KAs4O6I in P6/mmm, +1% biaxial strain in the (0001) plane / PET-OMat-S (machine-learned potential) / average volume per atom: 20.2 Å3/atom; vs expt.: unstrained KAs4O6I (P6/mmm): volume = 18.45 Å³/atom (diffraction)
InGaSb2 in P3m1, +1% biaxial strain in the (0001) plane / PBE+D3 / average volume per atom: 33.0 Å3/atom
MgSnN₂ in R3m / LDA / average volume per atom: 14.0 Å3/atom
Ta₂O₅ in Cmmm, -2.4% biaxial strain in the (001) plane / PET-MAD-S 1.6 (machine-learned potential) / average volume per atom: 13.2 Å3/atom; vs expt.: unstrained Ta2O5 (Pmmm): volume = 12.73 Å³/atom (diffraction)